Computed values

Crystal & Symmetry & Case & Method & Remark & Result & lab value \\
\hline
L10 CoPt & - & sheared by +1.12% between the [100] and [001] axes & MEAM (force field) & - & energy relative to the unstrained structure 0.613 meV atom⁻¹; shear stress 1.300 GPa & - \\
SrCuIn3 & I4mm & - & DFT (PBEsol) & - & calculated E_gap 0.00 eV & - \\
Zr2SSe3 & P-1, triclinic & - & vdW-DF2 & - & calculated direct gap Eg,dir 0.484 eV & - \\
NbIr2 & P6/mmm & - & OFR2 & - & V/N 15.4 Å³/atom & - \\
niobium molybdenum magnesium carbide (NbMoMgC) & P-3m1, trigonal & - & hybrid DFT (HSE06) & - & calculated E_gap 0.00 eV & - \\
sodium molybdenum fluoride (NaMoF6) & Fm-3m, cubic & - & BLYP & - & magnetic moment 0.12 μB per atom & - \\
intermetallic CaAg & Pm-3m, cubic & - & HSE12s+SOC & - & elastic tensor component C44 16.83 GPa; Hill-averaged Poisson ratio 0.300; speed of sound (longitudinal, polycrystalline) 3.401 km s⁻¹; isotropic aggregate VS 1.818 km s⁻¹; θD from elastic constants 202.0 K & - \\
NiPd7Al8 & Cm & - & PET-OMat-S (machine-learned potential) & without LO-TO splitting & maximum zone-center phonon frequency (no LO-TO splitting) 348 1/cm & - \\
lithium molybdenum oxide (Li6MoO6) & R-3, rhombohedral & - & DFT (r2SCAN) & - & V/N 9.3 Å³/atom & - \\
Y4P3Bi & Pm-3m & at 0.5 GPa & PET-MAD-S 1.6+D3(BJ) (machine-learned potential) & - & V/N 24.6 Å³/atom & - \\
In2Ga2P3Sb & Cm & +1.5% biaxial strain in the (010) plane & GFN1-xTB (tight binding) & - & energy relative to the unstrained structure 4.279 meV atom⁻¹; avg. in-plane stress (+ = tension) 1.809 GPa & - \\
RbHg2GaTe4 & I222 & on the lattice of RbHg2InTe4 & rSCAN & - & calculated direct gap Eg,dir 1.478 eV & - \\
Fe2AsI & R3m & - & MACE-MPA-0 (machine-learned potential) & - & E_form 0.14 eV atom⁻¹ & - \\
TaPtS3Se & P3m1, trigonal & - & rVV10 & - & average DOS within approximately ±0.2 eV of the Fermi level 0.383 states/eV per atom; shear modulus (VRH average) 28.39 GPa; polycrystalline Young's modulus (Hill) 71.09 GPa; elastic tensor component C11 152.3 GPa; elastic tensor component C12 42.80 GPa; elastic tensor component C13 21.96 GPa & - \\
C26H28N4O2 & P21/c, monoclinic & - & rVV10 & doubtful & lattice parameter b 16.49 Å & b = 17.08 Å (single crystal, 243 K, single-crystal X-ray diffraction, on the paper's own axes) \\
calcium iron niobium oxide (Ca3FeNb2O9) & P-3m1, trigonal & - & SevenNet-0 (machine-learned potential) & - & V/N 13.3 Å³/atom & - \\